Computed values

Experimentally, SiSe2 (Ibam) has a volume of 28.28 Å³/atom (diffraction). Within r2SCAN+rVV10, orthorhombic silicon(IV) selenide is found to have a volume of 28 Å³/atom.

As measured, TaS2 (hexagonal, P63/mmc) has a density of 6.86 g/cm³. 4Hb-tantalum(IV) sulfide was studied in rev-vdW-DF2, where its density equals 7.15 g/cm³, its energy above competing phases equals -6 meV/atom and its states at Fermi level equals 0.53 per eV per atom.